DFT results

crystal  symmetry  case  method  remark  result  measured
NaCl-type potassium hydride  -  (110) surface, film 4.0 angstroms in thickness  DFT (PBEsol)  -  γ_surf 0.3 J m⁻²  -
MoCoNiSi3  #160  -  DFT (PBE)  doubtful: it includes the strain energy of another functional's geometry  formation energy -0.2 eV per atom  -
wurtzite AlN  P63mc  (10-10) surface, 13.5 Å film  DFT (PBE)  -  ionization energy 5.6 eV  AlN (P63mc): ionisation energy = 9.5 eV (air-exposed epitaxial film, unchanged after sputter and anneal, synchrotron ARUPS)
Sn3S4Se2  -  neutral Sn vacancy (next to 3 S and 3 Se) in a sheet, 27 atoms per supercell  DFT (PBEsol)  -  separation of the outermost nuclei along the surface normal 3.333 angstrom; average outward breathing displacement of the defect's nearest neighbours -0.383 angstrom; largest host-atom relaxation distance 2.267 angstrom  -
bcc wolfram  -  (111) surface, film 4.6 angstroms in thickness  optB86b-vdW  doubtful  work function 4.2 eV  work function = 4.35 eV (single crystal, (111) face)
ZrPtGe2  Pmn21  (100) surface, 4.1 Å film  DFT (PBEsol)  -  ⟨d_NN⟩ 2.623 angstrom; film thickness (nucleus to nucleus) 2.898 angstrom; shortest interatomic distance d_min 2.589 angstrom  -
SnSSe  #156  isolated sheet, 2-layer-thick film  DFT-LDA  -  reciprocal of the direction-averaged inverse hole effective mass 0.411 m0  -
rutile TiO2  P42/mnm  (001) surface, 7.4 Å film  DFT (PBE)  -  conduction band minimum below the vacuum level 4.1 eV  TiO2 (rutile, P42/mnm): electron affinity = 3.9 eV (approximate)
ordered Hf0.8Ti0.2N  #166  -  rSCAN  -  density of states within about 0.4 eV of the Fermi energy 0.322 states/eV per atom  -
body-centered cubic columbium  -  (311) surface, film 4.0 angstroms in thickness  DFT (PBEsol)  -  work function 4.0 eV  work function = 4.29 eV ((311) face)
InAlSb2  R3m  (11-20) surface, 9.0 Å film  DFT (PBEsol)  -  ⟨d_NN⟩ 2.704 angstrom; film thickness (nucleus to nucleus) 7.644 angstrom; shortest interatomic distance d_min 2.660 angstrom  -
PtAu3Ag  P1  -  PET-OMat-S (machine-learned potential)  -  formation energy 0.0 eV per atom  -
Ga2AlAsSb2  #44  (010) surface, film 6.4 angstroms in thickness  HSE06 hybrid DFT  -  ionization energy 5.1 eV  -
Pt2In3Sn  #160  -  PET-OMAD-S (machine-learned potential)  -  formation energy -0.5 eV per atom  -
HfBiZn  #123  (110) surface, film 6.8 angstroms in thickness  DFT (PBEsol)  doubtful: the cells may differ in a second way, such as a distortion that only some of them made, so their differences needn't come from the stated change  density of states within about 0.2 eV of the Fermi energy 0.451 states/eV per atom  -
Si  Ia-3  (001) surface, 13.3 Å film, hydrogen-capped  DFT (PBE)  -  conduction band minimum below the vacuum level 4.2 eV  -